DFT results

As measured, UAsSe (P4/nmm) has a volume of 22.11 Å³/atom (diffraction). We ran DFT (PBEsol) on tetragonal UAsSe (space group P4/nmm) and found that its average volume per atom is 20.9 Å3/atom. When rhombohedral CuAg<sub>3</sub>Se<sub>2</sub> (space group R32) is calculated with r²SCAN-L (remark: doubtful: the gap is so narrow that the bands may be crossed or inverted), the calculated E<sub>g</sub> is 0.02 eV.